First-principles data

## trigonal ZrSSe in P3m1, trigonal
PBE+D3(BJ) results
elastic stiffness constant C33: 49.23 GPa
elastic stiffness constant C44: 13.98 GPa
ν (Hill average): 0.214

## hexagonal TiPd6Ge3Si3 in P-6m2, hexagonal
PET-OMat-S (machine-learned potential) results
E_form: -0.30 eV/atom

## wurtzite boron nitride, uniaxial [11-20] strain of +2%
PBEsol results
total (electronic + ionic) dielectric constant: 6.9
experimental value: unstrained BN (phase not stated): static permittivity = 7.1 (298 K, from infrared measurement)

## wurtzite magnesia, +3% biaxial strain parallel to (11-20)
MACE-MPA-0 (machine-learned potential) results
lowest optical phonon frequency at Γ (imaginary shown as negative): 164.8 cm-1

## monoclinic TaNb5Bi6 in Cm, monoclinic
r2SCAN results
average volume per atom: 23.0 Å3/atom

## trigonal GeSi5C5Sn in P3m1, trigonal
LDA results
density of electronic states g(E) within roughly 0.4 eV on either side of the Fermi level: 0.146 states/eV per atom

## cubic La2NiSnO6 in Fm-3m, cubic, at 10 GPa
r2SCAN results
maximum spin magnetic moment on a single atom: 1.617 μ_B

## Ba3ICl5, nanosheet, lattice parameters set to Pb3ICl5 values
PBEsol results
remark: doubtful
conduction band minimum below the vacuum level: 3.24 eV

## TaNb4C5 in C2/m
PBEsol results
average volume per atom: 11.0 Å3/atom

## tetragonal chromium disulfide in I-42d, tetragonal
HSE06 results
net magnetization: 0.67 μB per atom

## trigonal Ti4In2CO in P-3m1, trigonal, -1% biaxial strain parallel to (0001)
PBEsol results
unit-cell edge length a: 3.061 Å
unit-cell edge length c: 13.97 Å
density ρ: 6.582 g/cm^3
average nearest-neighbour interatomic distance: 2.304 Å
minimum first-shell coordination distance d_min of O: 2.098 Å
longest O–X distance (X = first-shell neighbor): 2.098 Å

## monoclinic ordered YSc0.5In0.5N2 in P2/m, monoclinic
r2SCAN results
average volume per atom: 13.4 Å3/atom

## cubic RuAl2Co in Fm-3m, cubic
PBEsol results
average electron speed at the Fermi level: 4.766 10⁵ m/s

## GaAl2PAs2 in I-4m2, +3% biaxial strain in the (001) plane
PET-OMAD-S (machine-learned potential) results
E_strained − E_unstrained: 12.05 meV atom⁻¹
mean in-plane stress σ_∥ (positive = tensile): 2.866 GPa

## trigonal V4TiCN4 in P3m1, trigonal
SevenNet-l3i5 (machine-learned potential) results
lowest optical phonon frequency at Γ (imaginary shown as negative): 108.3 cm-1

## InGaSeTe in C2
MACE-MPA-0 (machine-learned potential) results
E_form: -0.37 eV/atom

## trigonal GaAl2As3 in P3m1, trigonal, uniaxial [1-100] strain of +1.6%
GFN1-xTB (tight binding) results
E_strained − E_unstrained: 1.384 meV atom⁻¹
applied uniaxial stress (σ > 0 for tension): 1.255 GPa

## tetragonal ordered Cd0.5Zn0.5Se in P-4m2, tetragonal
PET-MAD-S 1.6 (machine-learned potential) results
lowest optical phonon frequency at Γ (imaginary shown as negative): 55.61 cm-1

## monoclinic Co3PtSiGe in Pm, monoclinic
SevenNet-0 (machine-learned potential) results
E_form: -0.35 eV/atom

## monoclinic SrTaZn4Sb4 in P2/m, monoclinic
PBEsol results
density ρ: 7.565 g/cm^3
average nearest-neighbour interatomic distance: 2.753 Å
unit-cell edge length a: 6.621 Å
b-axis lattice constant: 4.879 Å
unit-cell edge length c: 6.912 Å
β (conventional cell): 91.02 °

## cubic double perovskite strontium chromium rhenium oxide
r2SCAN+rVV10 results
remark: doubtful
computed E_g: 0.00 eV
experimental value: Sr2CrReO6 (Fm-3m): band gap = 0.21 eV (film, optical absorption and electrical transport)

## CsRbAgBiCl6 in F-43m
LDA results
electron band mass: 0.35 m0

## trigonal ordered In0.75Ga0.25Se0.75S0.25 in P3m1, trigonal, +1.5% biaxial strain parallel to (0001)
PET-OMat-S+D3(BJ) (machine-learned potential) results
average volume per atom: 28.0 Å3/atom

## cubic gallium(III) nitride in Fm-3m, cubic, lattice parameters set to ScN values
PBE results
remark: doubtful
density of electronic states g(E) within roughly 0.2 eV on either side of the Fermi level: 0.117 states/eV per atom